Simulation summary

ScAlO3 (P63/mmc) | PBEsol (remark: without LO-TO splitting) | highest phonon wavenumber at q = 0 (without LO–TO splitting) 770 cm⁻¹
PtAg₃ (Pm3̄m) | MACE-MPA-0 (machine-learned potential) | bulk modulus K 114 GPa
LuV₂ (P6/mmm) | r²SCAN | ΔEf 0.4 eV atom⁻¹
Sr₂TaO₄ (I4/mmm) | HSE03 | density of electronic states g(E) within roughly 0.2 eV on either side of the Fermi level 0.298 states/eV per atom
C₆H₃Cl₃ (C2/c), under an applied pressure of 3 GPa | r2SCAN+D3(BJ) | electron effective mass m* 2.39 m_0
RbCr5S8 (C2/m), +1% biaxial strain in the (001) plane | r²SCAN | maximum distance from S to its first-shell neighbors 2.547 Å | εzz (z normal to the (001) plane) -0.659 %
Cs₂NaCoC₆N₆ (Fm3̄m), (001) plane strained biaxially by +1.2% | PBEsol | cell volume per atom 20 Å³ per atom
Pt₄Ag₃Sn (I4/mmm) | PBEsol | bulk modulus K 189 GPa
FeMn3Ni3 (R3m), +0.8% uniaxial strain along [0001] | LDA | density of electronic states g(E) within roughly 0.2 eV on either side of the Fermi level 1.525 states/eV per atom
BaCd3O4 (Cmmm), on the lattice of BaSr3O4 | HSE06 (remark: doubtful) | calculated E_gap 0.5 eV
UFe₂P₂ (P4/nmm), (001) plane strained biaxially by +0.5% | optB86b-vdW | net magnetization 0.1 μB per atom
pentacopper silicide (Cu₅Si) (C2/m) | OFR2 (remark: doubtful: it includes the strain energy of another functional's geometry) | ΔEf 0.0 eV atom⁻¹
AgAl (P2₁3) | HISS+SOC | cell volume per atom 17 Å³ per atom [expt.: AgAl (R-3m): volume 17.18 Å³/atom (diffraction)]
Mg₄RhHg₂Ag (R3̄m) | PBEsol+DMFT | largest lasting magnetic moment of any d shell in the paramagnetic regime 0.054 Bohr magnetons | instantaneous d-shell moment (maximum over sites) 0.928 Bohr magnetons | ratio of the quasiparticle effective mass to the band mass 1.041
Sn₆S₅ (C2/m) | HSE06 | density of electronic states g(E) within roughly 0.4 eV on either side of the Fermi level 0.219 states/eV per atom
NaBaHgBi (F4̄3m), (111) plane strained biaxially by +0.5% | r²SCAN | calculated E_gap 1.0 eV